First-principles data

Task: estimate the r²SCAN result for Er3Fe2C3 [Pnma, orthorhombic].
Answer: atomic volume 15 Å³ per atom

Task: estimate the r2SCAN+rVV10 result for Y2Be3B6O15 [Cc, monoclinic].
Answer: atomic volume 8 Å³ per atom

Q: What does r²SCAN give for Li2ZrS3 [C2/m, monoclinic]?
A: The atomic volume is 18 Å³ per atom.

Task: estimate the r²SCAN result for InN [P6_3mc, hexagonal].
Answer: atomic volume 16 Å³ per atom

Task: estimate the r2SCAN+U result for La3BiFe4O12 [R3, rhombohedral].
Answer: atomic volume 12 Å³ per atom

Q: What does r²SCAN give for PaUTi [P63/mmc]?
A: The atomic volume is 20 Å³ per atom.

Task: estimate the r²SCAN result for K4Ge4TaNb3O20 [P2_1, monoclinic].
Answer: atomic volume 16 Å³ per atom

Q: What does HSE give for cubic spinel ZnIn2O4?
A: The atomic volume is 13 Å³ per atom.

Task: estimate the r²SCAN result for Ti3N2Se [P-6m2].
Answer: atomic volume 12 Å³ per atom

Task: estimate the r²SCAN result for Ca3LaIn4 [R-3m, rhombohedral].
Answer: atomic volume 29 Å³ per atom

Q: What does r²SCAN give for AcVO3 [Pm-3m, cubic]?
A: The atomic volume is 12 Å³ per atom.

Q: What does r²SCAN give for MgAg3 [R-3m, rhombohedral]?
A: The atomic volume is 17 Å³ per atom.
In experiments on MgAg3 (Pm-3m), the volume is 17.34 Å³/atom (diffraction).

Q: What does r2SCAN+U give for CsRbTi4V6O24 [R-3, rhombohedral]?
A: The atomic volume is 15 Å³ per atom.

Task: estimate the r²SCAN result for Sc3TiN4 [Cmmm, orthorhombic].
Answer: atomic volume 11 Å³ per atom

Q: What does r2SCAN+U give for scheelite-type BaWO4 [I4_1/a, tetragonal]?
A: The atomic volume is 17 Å³ per atom.

Task: estimate the r²SCAN result for ZrCdTl6 [P4/mmm, tetragonal].
Answer: atomic volume 27 Å³ per atom

Task: estimate the r2SCAN+rVV10 result for BiTe [Fm-3m, cubic].
Answer: atomic volume 33 Å³ per atom
In experiments on it, the volume is 33.85 Å³/atom (diffraction).

Task: estimate the r2SCAN+U result for FeCrRhO4 [Imma, orthorhombic].
Answer: atomic volume 11 Å³ per atom

Q: What does r²SCAN give for ordered Mg0.5Zn0.5O [Pmc2_1, orthorhombic]?
A: The atomic volume is 12 Å³ per atom.

Q: What does r²SCAN give for TiMo2Si6 [Fmmm, orthorhombic]?
A: The atomic volume is 14 Å³ per atom.

Task: estimate the r²SCAN result for omeiite (OsAs2) [Pnnm, orthorhombic].
Answer: atomic volume 17 Å³ per atom
In the lab, it shows a volume of 16.82 Å³/atom (diffraction).

Task: estimate the r²SCAN result for Ca2C12As [P-3m1, trigonal].
Answer: atomic volume 12 Å³ per atom

Q: What does r²SCAN give for ZnGa2GeP4 [I-4]?
A: The atomic volume is 20 Å³ per atom.

Task: estimate the r²SCAN result for ordered CuIn1.5Al0.5 [P4/mmm, tetragonal].
Answer: atomic volume 19 Å³ per atom

Task: estimate the r2SCAN+U result for Ca2AgNi2(AsO4)3 [C2/c, monoclinic].
Answer: atomic volume 12 Å³ per atom

Q: What does rev-vdW-DF2 give for Sb7Te13 [P-3m1, trigonal]?
A: The atomic volume is 33 Å³ per atom.

Q: What does vdW-DF3-opt2 give for MoTe2 [P-3m1, trigonal]?
A: The atomic volume is 25 Å³ per atom.
As measured, MoTe2 (P63/mmc) has a volume of 24.96 Å³/atom (diffraction).

Q: What does r2SCAN+rVV10 give for MoI3 [Pmmn, orthorhombic]?
A: The atomic volume is 36 Å³ per atom.

Task: estimate the r²SCAN result for La2TiTaO3N3 [Pc, monoclinic].
Answer: atomic volume 13 Å³ per atom

Task: estimate the r²SCAN result for Ta5Nb4Ni28 [P2_1/m, monoclinic].
Answer: atomic volume 12 Å³ per atom

Q: What does r²SCAN give for Zr5Te3I [Cm]?
A: The atomic volume is 25 Å³ per atom.

Q: What does GGA-PBEsol give for HfZnGa2 [I4/mmm, tetragonal]?
A: The atomic volume is 16 Å³ per atom.